With MACE-MPA-0 (machine-learned potential), we obtain for HfNb2TiSi8 in Amm2 a volume of 15 Å^3/atom. Calculations on TiSnSe4 in P-3m1 ((0001)-plane biaxial strain: +0.5%) with LDA yield a volume of 23 Å^3/atom. Calculations on CSi3 in R3m with PET-OMat-S (machine-learned potential) yield a volume of 15 Å^3/atom. With RPBE, we obtain for beta-Si3N4 ((10-10)-plane biaxial strain: -2.4%) a volume of 10 Å^3/atom. Experimentally, unstrained Si3N4 (P63/m) has a volume of 10.39 Å³/atom (150 K, diffraction). With PET-OMat-S (machine-learned potential), we obtain for CePd2Si2 in I4/mmm ((001)-plane biaxial strain: -2.4%) a volume of 17 Å^3/atom. Calculations on ordered Sn0.375Si0.625 in P-43m with GGA-PBE yield a volume of 26 Å^3/atom. Calculations on cubic BaTiO3 in Pm-3m (+1.6% biaxial strain in the (110) plane) with rigid-ion Morse (force field) yield a volume of 13 Å^3/atom. Experimentally, unstrained BaTiO3 (Pm-3m) has a volume of 12.86 Å³/atom (diffraction). With r²SCAN, we obtain for L21 TaCo2Sn (remark: doubtful) a volume of 15 Å^3/atom. With PET-MAD-S 1.6 (machine-learned potential), we obtain for AlGaHfMoO8 in Cm ((010)-plane biaxial strain: +1.2%) a volume of 12 Å^3/atom. Calculations on ordered Cd0.5Zn0.5Te in P3m1 ((0001)-plane biaxial strain: -1%) with r²SCAN yield a volume of 31 Å^3/atom. Calculations on CdPtF6 in R-3 with GGA-PBE yield a volume of 15 Å^3/atom. Experiment gives it a volume of 13.82 Å³/atom (diffraction). Calculations on YIn3N4 in R-3m with MACE-MPA-0 (machine-learned potential) yield a volume of 14 Å^3/atom. With r²SCAN, we obtain for ordered W0.75Mo0.25O3 in P4 a volume of 14 Å^3/atom. With PET-OMAD-S+D3(BJ) (machine-learned potential), we obtain for ordered In0.75Ga0.25Se in P3m1 (uniaxial [0001] strain of -1%) a volume of 26 Å^3/atom. Calculations on Ru4SiGe in P-6m2 with PET-OMat-S (machine-learned potential) yield a volume of 14 Å^3/atom. Calculations on GdPr3Co8P8 in P4/mmm with PBE+U yield a volume of 15 Å^3/atom.